With r2SCAN+D3(BJ), we obtain for MgCdZnS3 [No. 156] (under biaxial strain of +2.4% in the (0001) plane) a conduction-band effective mass of 0.20 m₀. With GGA-PBE, we obtain for Sc3Y2AlN6 [No. 156] a ρ_calc of 4.042 g/cc, a mean distance to the closest neighbouring atom of 2.112 Å, an a-axis length of 3.778 Å, a length of lattice vector c of 14.08 Å and an average distance from the Y site to its 4 nearest neighbors of 2.241 Å. Calculations on TiBiFe2O6 [R3] (at 3 GPa) with GGA-PBEsol (remark: not the ground state) yield a dilatation ΔV/V of -1.876 %. With GGA-PBEsol, we obtain for TlGa3AlP5 [No. 160] a V/N of 21.4 Å3/atom. Calculations on AgCoO2 [No. 194] with GGA-PBE yield an a-axis length of 2.892 Å, a length of lattice vector c of 24.81 Å, a ρ_calc of 7.346 g/cc and a mean distance to the closest neighbouring atom of 1.979 Å. With GGA-PBE, we obtain for MgSiO3 [No. 12] (pressure: 6 GPa) a V/N of 9.9 Å3/atom. Measurements on MgSiO3 (Pbca) at ambient pressure find a volume of 10.43 Å³/atom (diffraction). With GGA-PBE, we obtain for SnSiGe2O8 [No. 2] (under biaxial strain of +0.5% in the (001) plane) a reciprocal of the direction-averaged inverse hole effective mass of 1.417 m₀, a strain energy of 0.484 meV per atom and a mean in-plane normal stress in the tension-positive convention of 1.815 GPa. Calculations on IrCu3Al8 [No. 21] (under biaxial strain of +2% in the (001) plane) with GGA-PBE yield a V/N of 15.5 Å3/atom. Calculations on α-Fe with DFT-LDA yield a single-crystal elastic constant C11 of 367.9 GPa, a single-crystal elastic constant C12 of 202.9 GPa, a single-crystal elastic constant C44 of 148.7 GPa, a Hill-averaged Poisson ratio of 0.302, a polycrystalline P-wave velocity of 6.839 km/s and a polycrystalline transverse sound velocity of 3.639 km/s. In experiments on it, the C11 is 237 GPa (bcc, 250 K), the C12 is 146 GPa (single crystal, derived from measured Young's and shear moduli), the C44 is 116 GPa (α (ferrite), single crystal), the Poisson's ratio is 0.293 (293 K), the longitudinal speed of sound is 5.97 km/s (polycrystal, Armco iron, commercial purity) and the transverse speed of sound is 3.23 km/s (polycrystal, 293 K). Calculations on TaW2MoS8 [No. 25] with r2SCAN+rVV10 yield an a-axis length of 3.217 Å, a cell parameter along the b axis of 12.30 Å, a length of lattice vector c of 5.577 Å, a ρ_calc of 6.778 g/cc, a mean distance to the closest neighbouring atom of 2.417 Å and a min. W–1NN distance of 2.417 Å. Calculations on CsKHCl [No. 99] (uniaxial strain ε = +1.2% along [001]) with GGA-PBEsol yield a conduction-band effective mass of 0.86 m₀. With GGA-PBEsol, we obtain for marcasite-type OsP2 [No. 58] (uniaxial strain ε = +2% along [100]) a longest center-to-vertex distance in the Os coordination polyhedron of 2.388 Å and a ⟨ε⊥⟩ of -0.543 %. With PW91, we obtain for K2SnCl6 [Fm-3m] (+2.4% uniaxial strain along [110]) (remark: doubtful) a reciprocal of the direction-averaged inverse hole effective mass of 1.647 m₀. With MACE-MPA-0 (machine-learned potential), we obtain for ZrV2H4 [No. 88] (under biaxial strain of +2.4% in the (110) plane) a V/N of 8.7 Å3/atom. Calculations on Y4PdGe8 [No. 25] (pressure: 5 GPa) with MS2 yield an average DOS within approximately ±0.4 eV of the Fermi level of 0.353 states/eV per atom. With MACE-MPA-0 (machine-learned potential), we obtain for TaWCN [R3m] a formation energy of -0.47 eV per atom. Calculations on K6ZnSe4 [No. 186] (under biaxial strain of +0.75% in the (0001) plane) with r²SCAN yield an a-axis length of 10.27 Å, a length of lattice vector c of 7.841 Å, a ρ_calc of 2.857 g/cc, a mean distance to the closest neighbouring atom of 2.947 Å, a min. Se–1NN distance of 2.531 Å and a longest center-to-vertex distance in the Se coordination polyhedron of 2.543 Å. With r²SCAN, we obtain for LaYAl2O6 [No. 155] (+3.6% [11-20] uniaxial strain, lateral dimensions fixed) a mean distance to the closest neighbouring atom of 2.001 Å. Calculations on ordered Ge0.5Si0.5O2 [No. 5] with GGA-PBEsol yield a conduction-band effective mass of 0.63 m₀. With HSE06@PBE, we obtain for Li3BiTe4 [I-42m] (remark: doubtful: the step to a band edge, which was taken from another method's bands, may not hold here) a calculated VBM–CBM gap of 0.55 eV. Calculations on Si2O3H2 [No. 148] (uniaxial strain ε = +2.4% along [0001]) with HSE06@PBE yield a calculated VBM–CBM gap of 8.19 eV. With GGA-PBEsol, we obtain for SrCaTi2O6 [No. 123] a V/N of 11.6 Å3/atom. Calculations on NaAu3S2 [No. 227] with MACE-MPA-0 (machine-learned potential) (remark: doubtful: the cell is unstable against strain in DFT) yield a Voigt–Reuss–Hill shear modulus of 0.98 GPa, a Young's modulus (Voigt–Reuss–Hill average) of 2.92 GPa, a single-crystal elastic constant C11 of 31.04 GPa, a single-crystal elastic constant C12 of 29.49 GPa, a single-crystal elastic constant C44 of 1.15 GPa and a Hill-averaged Poisson ratio of 0.484. With MACE-MPA-0 (machine-learned potential), we obtain for Cr4MoN5 [No. 166] a single-crystal elastic constant C44 of 76.65 GPa, a Hill-averaged Poisson ratio of 0.360, a polycrystalline P-wave velocity of 5.819 km/s, a polycrystalline transverse sound velocity of 2.723 km/s and an elastic-constant Debye temperature TD of 437.5 K. Calculations on PbCd3Se2Te2 [No. 8] with PBE+D3(BJ) yield a reciprocal of the direction-averaged inverse hole effective mass of 0.497 m₀. Calculations on sillimanite (Al2SiO5) (under biaxial strain of -0.8% in the (100) plane) with GGA-PBEsol yield a V/N of 10.4 Å3/atom. In the lab, unstrained Al2SiO5 (Pnma) shows a volume of 10.37 Å³/atom (diffraction). Calculations on Tl2BiSbSe4 [C2/m] with GGA-PBEsol yield a min. Se–1NN distance of 2.883 Å and a longest center-to-vertex distance in the Se coordination polyhedron of 3.188 Å. With GGA-PBEsol, we obtain for Zn3P2 [No. 224] a V/N of 17.7 Å3/atom. In the lab, Zn3P2 (P42/nmc) shows a volume of 18.59 Å³/atom (diffraction). Calculations on a 2D sheet of MoTe2 (biaxially strained in plane by +1%) with GGA-PBE yield a calculated VBM–CBM gap of 0.98 eV. Calculations on rhombohedral KNbO3 (under biaxial strain of +2% in the (0001) plane) with HSE yield a calculated Eg (direct) of 5.097 eV. With GGA-PBE, we obtain for ZnSnO3 [No. 12] (strained +0.75% in shear between [100] and [010]) (remark: doubtful) a reciprocal of the direction-averaged inverse hole effective mass of 3.040 m₀. Calculations on MoAl [No. 65] with GGA-PBE yield a ρ_calc of 6.656 g/cc, a mean distance to the closest neighbouring atom of 2.699 Å, an a-axis length of 3.293 Å, a cell parameter along the b axis of 4.356 Å, a length of lattice vector c of 4.276 Å and an average distance from the Mo site to its 12 nearest neighbors of 2.827 Å.